First-principles data

MoReS$_4$, sheet by DFT-PBE => calculated band gap 0.00 eV
Li4SnGe3N4O4 (P1) by HSE06@PBE => calculated band gap 4.25 eV
NaSi$_2$N$_3$ (Cmc2$_1$, no. 36) by DFT-PBE => calculated band gap 4.19 eV
molybdomenite (lead selenite), (001) face, film thickness 12.8 Å by HSE06@PBE => calculated band gap 4.45 eV [measured: bulk PbSeO3 (P21/m): band gap 3.17 eV]
matlockite-type bismuth oxyiodide, sheet, layer number N = 1 by PBE+D3(BJ) => calculated band gap 1.59 eV [measured: bulk BiOI (P4/nmm): band gap 1.71 eV (powder, optical absorption edge)]
silver perrhenate (I4$_1$/a, no. 88), (001) face, film thickness 11.3 Å by HSE06@PBE => calculated band gap 3.72 eV
HgZn$_2$Se$_3$ (Imm2, no. 44), (100) face, film thickness 8.2 Å by PBE+D3(BJ) => calculated band gap 1.34 eV
CsHClF (Ima2), (010) surface, 6.9 Å film by DFT-HSE06 => calculated band gap 6.42 eV
NiCdZnSn (P3m1, no. 156), (11$\bar{2}$0) face, film thickness 4.2 Å by DFT-PBEsol => calculated band gap 0.00 eV
rhombohedral lanthanum aluminate, (11$\bar{2}$0) face, film thickness 8.0 Å by PBE0 => calculated band gap 6.07 eV [measured: bulk LaAlO3 (R-3c): band gap 5.6 eV (single crystal, optical measurement)]
GeSb$_2$Se$_4$ (R3m, no. 160) by DFT (LDA) => calculated band gap 0.22 eV
graphite (carbon) (P6$_3$/mmc, no. 194), sheet, 4 layers thick by PW91 => calculated band gap 0.00 eV [measured: C (P63/mmc): band gap 0.0 eV (film, 1 layer, electrical transport in field-effect transistors)]
HfZrO4 (P21/c), (001) surface, 10.7 Å film by HSE06@PBE => calculated band gap 5.42 eV
Al$_2$PSb (P3m1, no. 156), (11$\bar{2}$0) face, film thickness 6.1 Å by DFT-PBEsol => calculated band gap 0.48 eV
As$_2$SSeBr$_2$ (P2$_1$/m, no. 11) by HSE06@PBE => calculated band gap 1.87 eV
InAl2 (P-3m1), (10-10) surface, 10.6 Å film by PBE+D3(BJ) => calculated band gap 0.00 eV
CdZnO$_2$ (Cm, no. 8) by DFT-HSE06 => calculated band gap 1.44 eV
In$_3$P$_2$As (Imm2, no. 44), (010) face, film thickness 12.6 Å by HSE06@PBE => calculated band gap 1.35 eV
BaSi, (100) film, about 7 Å thick by r2SCAN+D4 => calculated band gap 0.00 eV
3C-silicon carbide, (110) face, 6.2 Å film with H-terminated surfaces by PBE+D3(BJ) => calculated band gap 2.69 eV [measured: bulk SiC (β (cubic, 3C), F-43m): band gap 2.3 eV]
Cd$_9$Zn$_2$HgS$_{12}$ (Cm, no. 8) by DFT-r2SCAN => calculated band gap 1.50 eV
2H-lanthanum dibromide by DFT (LDA) => calculated band gap 0.00 eV
InGa (Pm$\bar{3}$m, no. 221), (110) face, film thickness 12.5 Å by DFT (LDA) => calculated band gap 0.00 eV
CuInO2 (P3m1), (11-20) surface, 7.0 Å film by DFT-PBEsol (remark: doubtful: the gap is so narrow that the bands may be crossed or inverted) => calculated band gap 0.02 eV